Simulation summary

rhombohedral KCsH₂ (R3m, no. 160) | DD-RSH-CAM | theoretical Eg 5.2 eV
triclinic Hg₃As₂Cl₂ (P-1, no. 2) | LDA | theoretical Eg 0.4 eV
MgGeAs2 (I-42d) | r2SCAN0 | theoretical Eg 2.4 eV
Mg2Zn3Se5 (I4/mmm) | HSE06 (remark: doubtful) | theoretical Eg 0.5 eV
orthorhombic GaZn₂Ir₆Hf₃ (Immm, no. 71) | r2SCAN+rVV10 | theoretical Eg 0.0 eV
hexagonal In₂Ag₃Ge (P6/mmm, no. 191) | HISS | theoretical Eg 0.0 eV
orthorhombic Mg₅Ti₃ (Pmmm, no. 47), on the lattice of Ti3In5 | PBEsol | theoretical Eg 0.0 eV
tetragonal Cd₄SSe₂Te (I-42m, no. 121) | N12 | theoretical Eg 0.7 eV
rhombohedral AgCaBaNaBr₆ (R3, no. 146) | r2SCAN | theoretical Eg 3.7 eV
hexagonal PbSn₂Fe₃ (P-6m2, no. 187) | HSE06 | theoretical Eg 0.0 eV
rhombohedral MgO (R-3m, no. 166) | GW (G₀W₀@r2SCAN) | theoretical Eg 6.8 eV [measured: MgO (rock-salt, Fm-3m): band gap 7.8 eV (approximate)]
rhombohedral Al₂CO (R-3m, no. 166), +0.75% biaxial strain in the (10-10) plane | PBE0 | theoretical Eg 2.4 eV
wurtzite ZnO | HSE06 | theoretical Eg 2.5 eV [measured: band gap 3.2 eV (wurtzite)]
SnSSe (P-3m1) | HSE06+D3(BJ) | theoretical Eg 1.6 eV [measured: SnSSe (alloy, P-3m1): band gap 1.59 eV (nanostructure, diffuse reflectance)]
Nb2Cr (I4/mcm) | HSE06 | theoretical Eg 0.0 eV
orthorhombic Ga₂In₃As₅ (Imm2, no. 44) | r2SCAN | theoretical Eg 0.3 eV
Mg2SeTe (P3m1), -1.5% biaxial strain in the (0001) plane | QSGW | theoretical Eg 3.7 eV
Ti3TaIn2 (P4/mmm) | r2SCAN+SOC | theoretical Eg 0.0 eV
rhombohedral InCdScO₄ (R3m, no. 160) | HSE06 | theoretical Eg 2.7 eV
ZrTiGe2O8 (Immm), at 2.5 GPa | HSE06 | theoretical Eg 3.2 eV
tetragonal Ga₆AuLa (P4/mmm, no. 123), at 20 GPa | r2SCAN+SOC | theoretical Eg 0.0 eV
tetragonal Li₃SbTe₄ (I-42m, no. 121) | AM05 | theoretical Eg 0.8 eV
Cu2GeS3 (Cmc21) | PBEsol | theoretical Eg 0.3 eV [measured: Cu2GeS3 (Cc): band gap 1.65 eV (powder, 295 K, quantum-efficiency edge)]
hexagonal LiO, -1.5% uniaxial strain along [11-20] | HSE06 | theoretical Eg 4.2 eV [measured: unstrained LiO (P63/mmc): optical gap 3.0 eV (powder, 295 K, UV/Vis diffuse reflectance)]
cubic AuRb₂I (Fm-3m, no. 225) | PBEsol | theoretical Eg 2.8 eV
rhombohedral AlLiC₂O₆ (R-3, no. 148) | r2SCAN-L | theoretical Eg 4.9 eV
tetragonal Ga₂MnSe₄ (I-42m, no. 121) | PBEsol0 | theoretical Eg 2.6 eV [measured: Ga2MnSe4 (defective chalcopyrite, I-4): band gap 2.67 eV (single crystal, 0 K, temperature-dependent optical absorption)]
orthorhombic CoTeI (Pmmn, no. 59), at 3 GPa | optB88-vdW | theoretical Eg 0.0 eV
BaPdAgGa (R3m) | MS1 | theoretical Eg 0.0 eV
FePtNi2N (P4/mmm) | M06-SX (remark: not the ground state) | theoretical Eg 0.0 eV
CdZnAl4O8 (F-43m) | TASK | theoretical Eg 5.1 eV
orthorhombic CrKO₂ (Cmcm, no. 63) | PBEsol+DMFT | theoretical Eg 2.8 eV